First-principles data

formula	symmetry	case	functional	remark	result	lab value
InAgAs2	P2/m	-	r²SCAN	-	volume 23 Å³ per atom	-
C2BiO3	C2/m	-2.4% biaxial strain in the (100) plane	HSE06+D3	-	volume 14 Å³ per atom	-
CaCdSe2	R-3m	in the unit cell of CaMgSe2	DD-PBE0	-	calculated smallest direct gap 2.874 eV	-
CsLiGeF6	P312	-	HISS	-	calculated smallest direct gap 9.688 eV; shear modulus (Hill average) 12.37 GPa; Young's modulus (Hill average) 32.15 GPa; elastic constant C11 44.16 GPa; elastic constant C12 18.48 GPa; elastic constant C13 15.97 GPa	-
TaMo2	Cmcm	-	GGA-PBEsol	-	energy of formation -0.1 eV per atom	-
PdSiS3	C2/m	-2.25% strain along [010], no Poisson relaxation	rVV10	-	energy relative to the unstrained cell 4.911 meV/atom; uniaxial stress, positive in tension -3.347 GPa	-
HfSnS3Te	P3m1	-	rVV10	-	volume 26 Å³ per atom	-
InAl2PAs2	Imm2	2 GPa	PET-MAD-S 1.6+D3(BJ) (machine-learned potential)	-	volume 23 Å³ per atom	-
silicon phosphide	P-3m1	+1% equibiaxial strain in (0001)	HSE06+D3(BJ)	-	calculated band gap 1.0 eV	unstrained SiP (Cmc21): band gap 1.71 eV
barium peroxide	Immm	-	r2SCAN+D3(BJ)-ATM	-	volume 18 Å³ per atom	BaO2 (I4/mmm): volume 16.33 Å³/atom (diffraction)
CsCl-type ruthenium aluminide	-	-4.5% [111] uniaxial strain	r²SCAN	-	resistivity times mean free path, ρλ (in the basal plane) 5.573 10⁻¹⁶ Ω m²; resistivity times mean free path, ρλ (along c) 5.550 10⁻¹⁶ Ω m²; energy relative to the unstrained cell 33.76 meV/atom; uniaxial stress, positive in tension -19.28 GPa	-
ordered LuW0.5Mo0.5	P4mm	in the unit cell of Sc2WMo	r²SCAN	-	resistivity at 300 K 22 μΩ cm	-
ordered LaIn0.5Ga1.5Al2	Amm2	-0.8% [001] uniaxial strain	HSE12s	-	calculated band gap 0.0 eV	-
FeIr2Rh	I-4m2	6 GPa	mBEEF	-	volume 13 Å³ per atom	-
Hf3NbCN3	Immm	-	r2SCAN+SOC	-	energy of formation -1.6 eV per atom	-
Mn2CoGa	F-43m	-	OFR2	doubtful: the run may have ended in a false, metastable or unconverged electronic or spin state	volume 12 Å³ per atom	-
cubic perovskite rubidium magnesium chloride	-	+0.5% equibiaxial strain in (110)	PBEsol+D3	without LO-TO splitting	top optical phonon 290 cm⁻¹	-
NaZnAs	P4/nmm	-	GGA-PBEsol	-	volume 20 Å³ per atom	-
orthorhombic lead chloride	-	2 GPa	r²SCAN	-	bulk modulus 42 GPa	PbCl2 (Pnma): bulk modulus 34 GPa (powder, high-pressure XRD equation of state)
FrRb2Ag3Sb2	R-3m	-	GGA-PBEsol	-	hole mass (harmonic mean over directions) 0.574 m_e; shear modulus (Hill average) 10.26 GPa; Young's modulus (Hill average) 26.28 GPa; elastic constant C11 32.51 GPa; elastic constant C12 12.15 GPa	-
Sc2TeS2	Cc	-	evGW@r2SCAN	-	calculated band gap 1.8 eV	-
ZrSn2S2Se4	P3m1	-	rVV10	-	elastic constant C13 15.64 GPa; elastic constant C33 35.80 GPa; elastic constant C44 8.31 GPa; Poisson's ratio (Hill average) 0.274	-
Ag2ZnSiS2Se2	Fmm2	-	r2SCAN-L	-	mean electron mass 0.17 electron masses	-
ordered Sc0.25Ga0.5Al0.25N	Pmm2	+1% [100] uniaxial strain	HSE06	-	calculated band gap 3.8 eV	-